DFT-HSE06 predicts that a neutral magnesium-on-zinc antisite (Mg(Zn)) in ordered Mg₀.₇₅Zn₀.₂₅O (space group Imm2, orthorhombic) (32 atoms/cell) has a calculated maximum gap around the Fermi energy of 4.380 eV and a calculated energy separation between the highest filled and lowest empty states of 4.380 eV.
DFT-HSE06 gives a magnesium-for-zinc substitution (Mg(Zn)) in TiZnF₆ (space group R3̄, rhombohedral) (1 in every 4 substituted) a calculated maximum gap around the Fermi energy of 6.808 eV and a calculated energy separation between the highest filled and lowest empty states of 6.808 eV.
rMGGAC predicts that 2H-WSe₂ (space group P6₃/mmc, hexagonal) has a calculated maximum gap around the Fermi energy of 1.166 eV and a calculated energy separation between the highest filled and lowest empty states of 1.166 eV. Experimentally, it has a band gap of 1.2 eV (layer-type).
HISS gives a neutral O vacancy in Fr4IrO4 (space group C2/m) (36-atom cell) (remark: not the ground state; doubtful) a calculated maximum gap around the Fermi energy of 1.611 eV.
HLE17 gives BPSe₄ (space group I4̄, tetragonal) a calculated maximum gap around the Fermi energy of 1.536 eV and a calculated energy separation between the highest filled and lowest empty states of 1.536 eV.
DFT-PBEsol predicts that a lead-for-indium substitution (Pb(In)) (site 2 of 2) in InKCl₃ (space group R3̄, rhombohedral) (with 25% lead) (remark: doubtful: the moment doesn't fit the electron count, so bands are partly filled on this k-mesh) has a calculated maximum gap around the Fermi energy of 0.788 eV and a calculated energy separation between the highest filled and lowest empty states of 0.000 eV.
DFT-r2SCAN predicts that a neutral scandium-on-indium antisite (Sc(In)) (site 3 of 3) in ordered Sc₀.₆₂₅In₀.₃₇₅N (space group Cmmm, orthorhombic) (32 atoms/cell) has a calculated maximum gap around the Fermi energy of 1.087 eV and a calculated energy separation between the highest filled and lowest empty states of 1.087 eV.
vdW-DF2 predicts that a mercury-for-zinc substitution (Hg(Zn)) (site 3 of 4) in ordered ZnS₀.₇₅Se₀.₂₅ (space group R3m, rhombohedral) (1 in every 16 substituted) has a calculated maximum gap around the Fermi energy of 1.558 eV and a calculated energy separation between the highest filled and lowest empty states of 1.558 eV.
DFT-HSE06 predicts that an aluminum-for-gallium substitution (Al(Ga)) (site 1 of 2) in ordered In₀.₇₅Ga₀.₂₅As (space group Cm, monoclinic) (1 in every 6 substituted) has a calculated maximum gap around the Fermi energy of 0.421 eV and a calculated energy separation between the highest filled and lowest empty states of 0.421 eV. In experiments on undoped In0.75Ga0.25As (alloy, F-43m), the band gap is 0.57 eV (13 K, photoluminescence).
DD-PBE0 predicts that In₃Sc₂Y₂N₇ (space group C2/m, monoclinic) has a calculated maximum gap around the Fermi energy of 1.276 eV and a calculated energy separation between the highest filled and lowest empty states of 1.276 eV.
DFT (LDA) predicts that rhombohedral NbKO₃ (space group R3m, rhombohedral) has a calculated maximum gap around the Fermi energy of 2.181 eV and a calculated energy separation between the highest filled and lowest empty states of 2.181 eV.
DD-RSH-CAM gives HfPbO₃ (space group Ima2, orthorhombic) a calculated maximum gap around the Fermi energy of 3.897 eV and a calculated energy separation between the highest filled and lowest empty states of 3.897 eV. As measured, HfPbO3 (perovskite, Pbam) has a band gap of 3.4 eV (optical measurement).
DFT-HSE06 gives Ge substituting for Pb (8-fold site) in PbZrO3 (space group Pbam) (1 in 8) a calculated maximum gap around the Fermi energy of 3.598 eV and a calculated energy separation between the highest filled and lowest empty states of 3.598 eV.
TASK predicts that a 2D sheet of In₃Bi₂SbTe₉ has a calculated maximum gap around the Fermi energy of 0.691 eV and a calculated energy separation between the highest filled and lowest empty states of 0.691 eV.
DFT-HSE06 predicts that a germanium-for-indium substitution (Ge(In)) (site 2 of 2) in In₂ScYN₄ (space group C2/m, monoclinic) (with 25% germanium) has a calculated maximum gap around the Fermi energy of 1.884 eV and a calculated energy separation between the highest filled and lowest empty states of 0.000 eV.
DD-r2SCANH predicts that a bromine-for-chlorine substitution (Br(Cl)) in SnClI (space group Pnma, orthorhombic) (1 in every 8 substituted) has a calculated maximum gap around the Fermi energy of 3.444 eV and a calculated energy separation between the highest filled and lowest empty states of 3.444 eV.
DD-r2SCANH gives an antimony-for-selenium substitution (Sb(Se)) in CuSrSeF (space group P4/nmm, tetragonal) (1 in every 8 substituted) a calculated maximum gap around the Fermi energy of 1.840 eV, a calculated energy separation between the highest filled and lowest empty states of 0.000 eV and a largest atomic spin magnetic moment of 0.186 μ_B. As measured, CuSrSeF (P4/nmm) has an optical gap of 2.8 eV (at an unstated temperature, by optical transmission, on a film).
DFT-HSE06 predicts that Ni substituting for Cd in cinnabar CdTe (space group P3121) (8.33% Ni) has a calculated maximum gap around the Fermi energy of 0.920 eV and a calculated energy separation between the highest filled and lowest empty states of 0.920 eV. Experiment gives undoped CdTe (F-43m) a band gap of 1.49 eV (300 K).
DFT-HSE06 gives a bismuth-for-sulfur substitution (Bi(S)) (site 1 of 3) in wurtz-stannite CdAg₂SiS₄ (1 in every 16 substituted) a calculated maximum gap around the Fermi energy of 0.816 eV, a calculated energy separation between the highest filled and lowest empty states of 0.816 eV, a total spin magnetic moment of the cell of 1 μ_B and a largest atomic spin magnetic moment of 0.264 μ_B. Measurements on undoped CdAg2SiS4 (Pmn21) find a band gap of 2.56 eV (powder, diffuse reflectance).
r2SCANh predicts that a neutral nitrogen monovacancy (V(N)) (site 6 of 8) in ordered Ge₁.₅Si₁.₅N₄ (space group P3, trigonal) (28 atoms/cell) (remark: doubtful: the run may have ended in a false, metastable or unconverged electronic or spin state) has a calculated maximum gap around the Fermi energy of 3.318 eV, a total spin magnetic moment of the cell of 0.250 μ_B and a largest atomic spin magnetic moment of 0.032 μ_B.
SCAN0 gives Ga₃In₃PAs₅ (space group Cm, monoclinic) a calculated maximum gap around the Fermi energy of 1.736 eV and a calculated energy separation between the highest filled and lowest empty states of 1.736 eV.
DFT-HSE06 gives a neutral sulfur-on-selenium antisite (S(Se)) (site 3 of 4) in ordered PbS₀.₁₂₅Se₀.₈₇₅ (space group Pmmm, orthorhombic) (32 atoms/cell) a calculated maximum gap around the Fermi energy of 0.790 eV and a calculated energy separation between the highest filled and lowest empty states of 0.790 eV.
evGW@r2SCAN predicts that Cd substituting for Si in beta-Y2Si2O7 (space group C2/m) (1 in 6) (remark: doubtful) has a calculated maximum gap around the Fermi energy of 3.389 eV.
DFT (LDA) predicts that a neutral N vacancy (site 8 of 8) in YSc5Ga2N8 (space group Cm) (48-atom cell) has a calculated maximum gap around the Fermi energy of 0.634 eV and a calculated energy separation between the highest filled and lowest empty states of 0.000 eV.
HSE06+D3(BJ) predicts that AgH4WNS4 (space group I-4) has a calculated maximum gap around the Fermi energy of 2.470 eV and a calculated energy separation between the highest filled and lowest empty states of 2.470 eV.
GW (G₀W₀@r2SCAN) gives CdK₂P₂O₇ (space group C2/c, monoclinic) a calculated maximum gap around the Fermi energy of 6.824 eV and a calculated energy separation between the highest filled and lowest empty states of 6.824 eV.
DFT-HSE06 predicts that Zr substituting for Pt in PtN2 (space group Pa-3) (1 in 8) has a calculated maximum gap around the Fermi energy of 1.582 eV and a calculated energy separation between the highest filled and lowest empty states of 1.582 eV.
DFT-HSE06 predicts that MoWS₂Te₂ (space group Pm, monoclinic) has a calculated maximum gap around the Fermi energy of 1.021 eV and a calculated energy separation between the highest filled and lowest empty states of 1.021 eV.
DFT-HSE06 predicts that a neutral K vacancy in KLiZnTe2 (space group I-4m2) (25-atom cell) has a calculated maximum gap around the Fermi energy of 2.384 eV and a calculated energy separation between the highest filled and lowest empty states of 0.000 eV.
DFT-HSE06 gives InGa5P6 (space group Pm) a calculated maximum gap around the Fermi energy of 2.196 eV and a calculated energy separation between the highest filled and lowest empty states of 2.196 eV.
r2SCAN+D3(BJ)-ATM gives a neutral beryllium-on-arsenic antisite (Be(As)) (8-fold site) in Be₄RbAs₃ (space group P4/mmm, tetragonal) (64 atoms/cell) a calculated maximum gap around the Fermi energy of 0.598 eV and a calculated energy separation between the highest filled and lowest empty states of 0.000 eV.
DFT-HSE06 predicts that a hafnium-for-titanium substitution (Hf(Ti)) in tetragonal TiZn₂O₄ (1 in every 4 substituted) has a calculated maximum gap around the Fermi energy of 4.233 eV and a calculated energy separation between the highest filled and lowest empty states of 4.233 eV. When undoped TiZn2O4 (cubic inverse spinel, Fd-3m) is measured, the optical gap is 3.44 eV (direct Tauc plot, phase assigned within multiphase powder, diffuse reflectance Tauc plot).